{"formula": "rhombohedral ordered K0.5Li0.5NbO3", "sg": "R3", "xc": "DFT-r2SCAN", "remark": "doubtful: it includes the strain energy of another functional's geometry", "formation energy [eV/atom]": -2.78}
{"formula": "rhombohedral ordered CdS0.5Se0.5", "sg": "R-3m", "xc": "PW91", "formation energy [eV/atom]": -0.56}
{"formula": "monoclinic ordered Ga0.875In0.125As", "sg": "Pm", "xc": "MACE-MPA-0 (machine-learned potential)", "formation energy [eV/atom]": -0.33}
{"formula": "monoclinic In3Ga3P4Sb2", "sg": "Cm", "xc": "DFT-PBEsol", "formation energy [eV/atom]": -0.18}
{"formula": "monoclinic ordered CuIn0.5Al0.5O2", "sg": "P2/m", "xc": "DFT-PBEsol", "remark": "doubtful: it includes the strain energy of another functional's geometry", "formation energy [eV/atom]": -1.58}
{"formula": "orthorhombic CoPdSi2", "sg": "Pmc2_1", "xc": "DFT-PBEsol", "remark": "doubtful: it includes the strain energy of another functional's geometry", "formation energy [eV/atom]": -0.62}
{"formula": "orthorhombic ordered SrHf0.5Ti0.5O3", "sg": "Amm2", "case": "initial space group Cm", "xc": "DFT-r2SCAN", "formation energy [eV/atom]": -3.52}
{"formula": "α-silicon nitride", "xc": "PBE+D3(BJ)", "remark": "doubtful: it includes the strain energy of another functional's geometry", "formation energy [eV/atom]": -1.26, "experimental value": "formation enthalpy = -828.7 kJ/mol (powder, 298.15 K, fluorine combustion calorimetry)"}
{"formula": "trigonal In3Al3PSb5", "sg": "P3m1", "xc": "DFT (LDA)", "formation energy [eV/atom]": -0.10}
{"formula": "tetragonal ordered Hf0.5Zr0.5GeO4", "sg": "I-4m2", "xc": "DFT (LDA)", "remark": "doubtful: it includes the strain energy of another functional's geometry", "formation energy [eV/atom]": -2.93}
{"formula": "orthorhombic ordered Hf0.25Zr0.75Si", "sg": "Pmm2", "xc": "PET-MAD-S 1.6 (machine-learned potential)", "formation energy [eV/atom]": -0.54}
{"formula": "tetragonal Ni6SiSe2", "sg": "I4mm", "xc": "DFT-PBE", "remark": "doubtful: it includes the strain energy of another functional's geometry", "formation energy [eV/atom]": -0.30}
{"formula": "hexagonal Tl2VCS", "sg": "P-6m2", "xc": "BLYP", "formation energy [eV/atom]": 0.17}
{"formula": "Mo4S3Se3Te2", "sg": "P3m1", "xc": "MACE-MPA-0 (machine-learned potential)", "remark": "doubtful: it includes the strain energy of another functional's geometry", "formation energy [eV/atom]": -0.60}
{"formula": "tetragonal RbAgO", "sg": "I4/mmm", "xc": "DFT-r2SCAN", "remark": "doubtful: it includes the strain energy of another functional's geometry", "formation energy [eV/atom]": -0.88}
{"formula": "tetragonal ordered SnTi0.5Zr0.5O3", "sg": "P4/mmm", "xc": "DFT-PBEsol", "formation energy [eV/atom]": -2.32}